First-principles data

Q: What does r2SCAN+D3(BJ) give for C₂₄H₁₈NPS in P1̄ (at 1 GPa)?
A: The calculated band gap is 2.96 eV.

Q: What does rVV10 give for C₂H₈ClN₅O in P1̄ (at 6 GPa)?
A: The calculated band gap is 3.98 eV.

Q: What does B3PW91 give for BiMg₂O₆Sb in R3̄?
A: The calculated band gap is 4.41 eV.

Task: estimate the LDA+U result for Cu₂MoO₄ in Fd3̄m.
Answer: calculated band gap 1.77 eV

Q: What does PBEsol give for Al₂CLa₂Mn₂ in C2/m?
A: The calculated band gap is 0.00 eV.

When unstrained SnO2 (tetragonal, P42/mnm) is measured, the band gap is 3.6 eV.
Task: estimate the PBE0 result for rutile tin(IV) oxide in P4₂/mnm (on the lattice of ZrO2).
Answer: calculated band gap 3.01 eV

As measured, SiO2 (quartz, P3121) has a band gap of 9.0 eV (approximate).
Task: estimate the HSE06 result for pyrite-type SiO2 in Pa-3.
Answer: calculated band gap 6.64 eV

Q: What does GLLB-SC give for C₂₀H₁₄N₄ in P1̄ (at 1.5 GPa)?
A: The calculated band gap is 2.81 eV.

As measured, GaTe0.5Se0.5 (alloy, monoclinic, C2/m) has a band gap of 1.8 eV (nanostructure, photoluminescence).
Task: estimate the rev-vdW-DF2 result for Ga₂SeTe in P6̄m2.
Answer: calculated band gap 0.29 eV

Q: What does LDA give for Ba₂O₈Os₃ in C2/m?
A: The calculated band gap is 0.00 eV.

Task: estimate the PBEsol result for Ge2N2O in Cmc21 (+1.5% uniaxial strain along [100], other dimensions held).
Answer: calculated band gap 2.54 eV

Task: estimate the MS-B86bl result for HfReSe₃Te in Pm.
Answer: calculated band gap 0.00 eV